Computed values

compound; space group; system; method; remark; result; expt.
Hf3ZrCN3; Pmmm; -; DFT-r2SCAN; -; density of states within about 0.2 eV of the Fermi energy 0.293 states/eV per atom; -
Ti3Zn2Ga; Cmmm; -; SOGGA; -; density of states within about 0.2 eV of the Fermi energy 0.916 states/eV per atom; -
Ca2Mn3As2O2; I-4m2; -; DFT-HSE06; -; "density of states within about 0.2 eV of the Fermi energy 0.125 states/eV per atom; spin polarization near the Fermi level -20.30 %; maximum site-projected spin moment 4.282 Bohr magnetons"; -
TiPdGe; P-62m; ε_biax = +2.4% in the (0001) plane; DFT-PBEsol; -; "density of states within about 0.2 eV of the Fermi energy 0.440 states/eV per atom; strain-induced change in total energy 8.177 meV/atom; average in-plane stress (tensile positive) 3.483 GPa"; -
Gd3GaC; Pm-3m; -; PBEsol+SOC; -; "density of states within about 0.2 eV of the Fermi energy 0.508 states/eV per atom; maximum site-projected spin moment 6.781 Bohr magnetons; maximum on-site orbital magnetic moment (absolute value) 0.028 Bohr magnetons"; -
NiCo2In3; P4/mmm; -; AM05; -; "density of states within about 0.2 eV of the Fermi energy 0.669 states/eV per atom; spin polarization near the Fermi level 2.30 %; maximum site-projected spin moment 0.440 Bohr magnetons"; -
MoPtNi2; I4/mmm; -; DFT-r2SCAN; -; "density of states within about 0.2 eV of the Fermi energy 0.756 states/eV per atom; ⟨vF⟩ 3.622 10⁵ m/s; ħω_p (directional average) 4.998 eV; unscreened plasma energy in the basal plane 5.793 eV; direction-averaged ρλ 8.653 10⁻¹⁶ Ω m²; product of resistivity and electron mean free path in the ab plane 6.504 10⁻¹⁶ Ω m²"; -
W2N3; P63/mmc; -; DFT (LDA); -; density of states within about 0.2 eV of the Fermi energy 0.429 states/eV per atom; -
La2AuAg3; Pmm2; -; BLYP; -; density of states within about 0.2 eV of the Fermi energy 0.882 states/eV per atom; -
CaZr2Pt2; I4/mmm; -; DFT-HSE06; -; "density of states within about 0.2 eV of the Fermi energy 0.364 states/eV per atom; G_VRH 40.73 GPa; aggregate Young's modulus Y (VRH) 109.2 GPa; stiffness matrix element C11 190.1 GPa; stiffness matrix element C12 72.59 GPa; stiffness matrix element C13 91.09 GPa"; -
TaV2C; P63/mmc; -; DFT-HSE06; -; density of states within about 0.2 eV of the Fermi energy 0.708 states/eV per atom; -
BaSnZnSb2; Cmc21; at 2 GPa; AM05; -; density of states within about 0.2 eV of the Fermi energy 0.128 states/eV per atom; -
Lu2AsBi; R-3m; -; DFT-r2SCAN; -; density of states within about 0.2 eV of the Fermi energy 0.137 states/eV per atom; -
Ni3In; P63/mmc; uniaxial [1-100] strain of -1.6%; DFT-r2SCAN; -; "density of states within about 0.2 eV of the Fermi energy 0.852 states/eV per atom; spin polarization near the Fermi level -60.88 %; maximum site-projected spin moment 0.339 Bohr magnetons; strain-induced change in total energy 1.743 meV/atom; uniaxial stress σ (positive in tension) -2.769 GPa"; -
PdAgC2; P63/mmc; lattice parameters set to PdAgO2 values; DFT-r2SCAN; -; density of states within about 0.2 eV of the Fermi energy 0.821 states/eV per atom; -
Cu3Au-type VIr3; -; lattice parameters set to TiIr3 values; DFT-HSE06; -; "density of states within about 0.2 eV of the Fermi energy 0.346 states/eV per atom; ⟨vF⟩ 6.545 10⁵ m/s"; -
In4NAs3; P3m1; under an applied pressure of 1.5 GPa; HISS; -; density of states within about 0.2 eV of the Fermi energy 0.031 states/eV per atom; -
MoP2; Cmc21; -0.5% uniaxial strain along [100]; DFT-r2SCAN; -; "density of states within about 0.2 eV of the Fermi energy 0.156 states/eV per atom; strain-induced change in total energy 0.316 meV/atom; uniaxial stress σ (positive in tension) -1.410 GPa"; -
Co5Al4Ge; P4/mmm; -; DFT-r2SCAN; -; "density of states within about 0.2 eV of the Fermi energy 0.338 states/eV per atom; spin polarization near the Fermi level 32.99 %; G_VRH 99.72 GPa; aggregate Young's modulus Y (VRH) 253.4 GPa; stiffness matrix element C11 259.6 GPa; stiffness matrix element C12 142.0 GPa"; -
BaAg3Ga; I4mm; -; DFT-r2SCAN; -; "density of states within about 0.2 eV of the Fermi energy 0.470 states/eV per atom; ħω_p (directional average) 3.386 eV; unscreened plasma energy in the basal plane 3.495 eV; free-carrier plasma energy in the c direction 3.157 eV; direction-averaged ρλ 24.89 10⁻¹⁶ Ω m²; product of resistivity and electron mean free path in the ab plane 23.10 10⁻¹⁶ Ω m²"; -
MgSc3Ag2; P4/mmm; -; LDA (VWN); -; density of states within about 0.2 eV of the Fermi energy 1.075 states/eV per atom; -
PdNi; Pm-3m; -; r²SCAN+SOC; -; "density of states within about 0.2 eV of the Fermi energy 0.981 states/eV per atom; maximum site-projected spin moment 0.914 Bohr magnetons; maximum on-site orbital magnetic moment (absolute value) 0.077 Bohr magnetons"; -
ZrRuSi2; R-3m; lattice parameters set to ZrCoSi2 values; DFT-HSE06; -; "density of states within about 0.2 eV of the Fermi energy 0.319 states/eV per atom; ⟨vF⟩ 4.601 10⁵ m/s"; -
MnCo3; Pm-3m; -; DFT-r2SCAN; -; "density of states within about 0.2 eV of the Fermi energy 0.752 states/eV per atom; ⟨vF⟩ 3.466 10⁵ m/s; spin polarization near the Fermi level -59.35 %; maximum site-projected spin moment 3.548 Bohr magnetons"; Co0.75Mn0.25 (alloy, Fm-3m): ordered moment 0.6 μB (for Co, average moment)
W2N; P63/mmc; -; HSE12s+SOC; -; density of states within about 0.2 eV of the Fermi energy 0.396 states/eV per atom; -
Zr2HfN; P63/mmc; lattice parameters set to Zr2TiN values; DFT-PBEsol; -; density of states within about 0.2 eV of the Fermi energy 0.853 states/eV per atom; -
VRh2Ni; P4/mmm; lattice parameters set to TiRh2Ni values; DFT-r2SCAN; doubtful; "density of states within about 0.2 eV of the Fermi energy 0.580 states/eV per atom; ⟨vF⟩ 3.573 10⁵ m/s; spin polarization near the Fermi level -50.63 %; maximum site-projected spin moment 0.700 Bohr magnetons"; -
LaTi2Zn4; I4/mmm; -; SCAN; -; density of states within about 0.2 eV of the Fermi energy 0.613 states/eV per atom; -
LaRhGe3; I4mm; -; optB88-vdW; -; density of states within about 0.2 eV of the Fermi energy 0.318 states/eV per atom; -
Au2ScF5; Immm; at 6 GPa; rev-vdW-DF2; -; density of states within about 0.2 eV of the Fermi energy 0.253 states/eV per atom; -
Heusler HfPd2Sn; -; (001) biaxial strain, ε∥ = +1.6%, ε⊥ = 0; DFT-PBEsol; -; "density of states within about 0.2 eV of the Fermi energy 0.413 states/eV per atom; ⟨vF⟩ 5.218 10⁵ m/s; strain-induced change in total energy 8.717 meV/atom; average in-plane stress (tensile positive) 4.830 GPa"; -
LaIrIn5; P4/mmm; -; DFT-HSE06; -; density of states within about 0.2 eV of the Fermi energy 0.317 states/eV per atom; -